First-principles data

Experimentally, Ag1 Al1 Se2 (I-42d) has a band gap of 2.7 eV (powder, diffuse reflectance).
Q: What does DSH give for trigonal Ag1 Al1 Se2 (P3m1, No. 156)?
A: The computed band gap is 2.1 eV.

Task: estimate the HSE result for tetragonal Ag2 Al1 In1 Te4 (I-4, No. 82).
Answer: computed band gap 1.5 eV

Task: estimate the GGA-PBEsol result for orthorhombic Pb2 Sn2 Te5 Zn1 (Imm2, No. 44).
Answer: computed band gap 0.0 eV

Q: What does PBE0 give for YAgS2 (C2) (on the lattice of ScAgS2)?
A: The computed band gap is 2.4 eV.